Simulation summary

Task: estimate the optB86b-vdW result for LaPdBi [F-43m, #216].
Answer: B0 76 GPa

Q: What does RPBE give for rock-salt VN [Fm-3m]?
A: The spin moment at the V site is 0.54 μB.

Task: estimate the rev-vdW-DF2 result for CeOs4P12 [Im-3].
Answer: magnetic moment 0.00 μ_B/atom

Experimentally, GeS (Pnma) has a band gap of 1.65 eV (orthorhombic, direct).
Q: What does G0W0@PBE give for orthorhombic GeS [Pnma, #62] (on the r2SCAN+rVV10 structure)?
A: The calculated band gap is 1.68 eV.

Q: What does r2SCAN+D3 give for YVO4 [I41/amd]?
A: The highest vibrational frequency at Γ including longitudinal-transverse optical splitting is 974 1/cm.

Experiment gives FePd3 (Pm-3m) a saturation moment per atom of 1.09 μB (experimental moment per formula unit).
Q: What does PBE+D3 give for L12 FePd3?
A: The magnetic moment is 1.07 μ_B/atom.

In experiments on CdSO4 (Pmn21), the volume is 12.12 Å³/atom (diffraction).
Q: What does GGA-PBEsol give for alpha-CdSO4?
A: The volume per atom is 12.3 Å³ per atom.

As measured, MgS (Fm-3m) has a = 5.2 Å (298 K, X-ray powder diffraction).
Task: estimate the MS2 result for rock-salt MgS.
Answer: cell parameter a 5.182 angstrom

Task: estimate the HSE06, corrected for spin-orbit coupling result for CsSbSe2 [P21/c].
Answer: calculated smallest direct gap 2.13 eV

Task: estimate the RPBE result for EuZn2P2 [P-3m1, #164].
Answer: calculated band gap 0.00 eV

Q: What does r²SCAN give for CoPt3 [Pm-3m, #221]?
A: The B0 is 244 GPa.

Q: What does HSE give for dhcp La [P63/mmc, #194]?
A: The spin moment at the La site is 0.00 μB.